First-principles data

* AlBN2 [R3m], at p = 10 GPa: DD-RSH-CAM computed E_gap 5.06 eV
* AgNiP [P4/nmm], on the lattice of MgNiP: optB86b-vdW computed E_gap 0.00 eV
* SnHf2S3Se3 [P3m1]: HSE06+D3(BJ) computed E_gap 0.81 eV
* SnS [Cmc21], at 1 GPa: PBE0 computed E_gap 1.79 eV [measured: SnS (Pnma) at ambient pressure: band gap = 1.06 eV (single crystal, XPS and inverse photoemission)]
* Ni2Sr2OSe2F2 [I4/mmm], at p = 12 GPa: HSE12s computed E_gap 0.00 eV
* AuLaTe2 [Pnnm]: evGW0@r2SCAN computed E_gap 1.98 eV
* GaNaSTe [Cc], fixed AgGaSTe cell: HSE computed E_gap 2.92 eV
* PtSn2Se5S [Cm]: HSE computed E_gap 1.62 eV
* GaRu2W [Fm-3m]: HSE computed E_gap 0.00 eV
* NbNa3S2Se2 [Fmm2]: HSE computed E_gap 2.33 eV
* Al2GaInP2Sb2 [P2]: GGA-PBEsol computed E_gap 0.31 eV
* Ge2SiN4 [Imma], (001)-plane biaxial strain: -0.75%: PBE0 computed E_gap 4.38 eV